Calculated properties

According to HSE, RuNi3 (I4/mmm) (remark: doubtful: the cells may be in different spin or electronic states, so their differences needn't come from the stated change; without LO-TO splitting) has a top zone-centre optical mode of 289 1/cm.
At the PET-OMAD-S (machine-learned potential) level, SnZr6Ag (#187) shows a B_0 of 101 GPa.
At the r²SCAN level, MgCaSe2 (#166) shows an electron effective mass m* of 0.43 m_e.
At the PET-OMat-S (machine-learned potential) level, MoTa2 (#69) shows a volume per atom of 17.4 A^3/atom.
At the GGA-PBEsol level, RhRuTa2 (#225) shows a formation enthalpy of -0.23 eV atom⁻¹.
According to DD-r2SCANH, Cs2Na3AgF6 (C2) has a calculated band gap of 7.84 eV.
According to HISS+SOC, CdPb5S5Se (#156) has a calculated band gap of 0.67 eV.
According to r²SCAN, Hg4CdS2Se3 (#160) has a volumetric mass density of 7.216 g/cm³, a nearest-neighbor distance averaged over all atoms of 2.608 Å, a lattice parameter along the a axis of 4.292 Å, a c-axis lattice parameter of 52.61 Å and an average nearest-neighbor distance at the 4-coordinate Hg site of 2.637 Å.
According to SevenNet-l3i5 (machine-learned potential), AgNa2RbS2 (#58) (remark: doubtful: it relaxed to a cell whose proportions differ from the given one's by over 8%) has a B_0 of 16 GPa.
At the SevenNet-l3i5+D3(BJ) (machine-learned potential) level, NbOIBr2 (C2) (remark: without LO-TO splitting) shows a top zone-centre optical mode of 608 1/cm.
At the r²SCAN level, RuW3NbC5 (#156) shows a formation enthalpy of -0.08 eV atom⁻¹.
According to r²SCAN, MnP-type PdSi (Pnma) (-3% biaxial strain in the (001) plane) has a volume per atom of 14.3 A^3/atom. Measurements on unstrained PdSi (Pnma) find a volume of 14.65 Å³/atom (diffraction).
According to r²SCAN, Fe4TiTa (#216) (using the HfTiFe4 cell parameters) (remark: doubtful) has a magnetization M of 1.23 μB/atom.
According to r2SCAN-L, LaNi2Ga (R-3m) has a calculated band gap of 0.00 eV.
At the LDA level, Y3MgN (#221) shows a B_0 of 83 GPa.
According to AM05, PtPdSi2 (#31) (using the CoPtSi2 cell parameters) has a D(E) averaged from about 0.2 eV below to about 0.2 eV above E_F of 0.254 states/eV per atom.